Simulation summary

Experiment gives HfPo (P63/mmc) a volume of 23.95 Å³/atom (diffraction). Within HSE06 hybrid DFT, HfPo (No. 194) is found to have a cell volume per atom of 25.5 A^3/atom.
Sr$_{2}$PdH$_{4}$ (No. 139) was studied in r2SCAN meta-GGA, where its cell volume per atom equals 15.0 A^3/atom.
Within HSE06 hybrid DFT, CaNiO (P42/mmc) is found to have a cell volume per atom of 14.6 A^3/atom.
Ba$_{5}$Mg (No. 12) was studied in PET-OMat-S (machine-learned potential), where its cell volume per atom equals 56.7 A^3/atom.
Measurements on BaNbO3 (Pm-3m) at ambient pressure find a volume of 13.18 Å³/atom (diffraction). Within vdW-DF3-opt2, cubic perovskite BaNbO$_{3}$ (No. 221) (at 12 GPa) is found to have a cell volume per atom of 13.0 A^3/atom.
Be$_{2}$HgZnTeSe$_{3}$ (No. 8) (-1.6% biaxial strain parallel to (001)) was studied in PET-MAD-S 1.6 (machine-learned potential), where its cell volume per atom equals 22.5 A^3/atom.
FeTa$_{2}$Ga$_{2}$ (No. 127) was studied in MS-PBEl, where its cell volume per atom equals 15.3 A^3/atom.
Within HSE06+D3(BJ), Nb3VS8 (P-6m2) is found to have a cell volume per atom of 17.7 A^3/atom.